Simulation summary

CsLuS2 [P-3m1]
functional: r2SCAN
energy of formation: -2.0 eV/atom

CsYTe2 [R-3m]
functional: r2SCAN+rVV10
energy of formation: -1.7 eV/atom

ZnTe [F-43m]
functional: r2SCAN+rVV10
energy of formation: -0.5 eV/atom
observed: formation enthalpy -119.2 kJ/mol (experimental value from handbooks)

WSeS [P-3m1]
functional: r2SCAN+rVV10
energy of formation: -0.7 eV/atom

Sc3CuO [R-3c]
functional: r2SCAN+rVV10
energy of formation: -1.5 eV/atom

NbCBr [Pmmn]
functional: r2SCAN+D4
energy of formation: -0.5 eV/atom

grattarolaite (Fe3O3(PO4))
functional: r2SCAN+U
energy of formation: -2.0 eV/atom

SrCaN [P3m1]
functional: optB86b-vdW
energy of formation: -0.8 eV/atom

YBiTe3 [R3m]
functional: optB86b-vdW
energy of formation: -0.8 eV/atom

NaLiBeF4 [Pnma]
functional: r2SCAN
energy of formation: -3.3 eV/atom

NaTa2O4N [Cmmm]
functional: r2SCAN+rVV10
energy of formation: -2.6 eV/atom

matteuccite (NaHSO4·H2O)
functional: r2SCAN
energy of formation: -1.4 eV/atom
observed: formation enthalpy -1421.7 kJ/mol for NaHSO4(H2O) (298.15 K)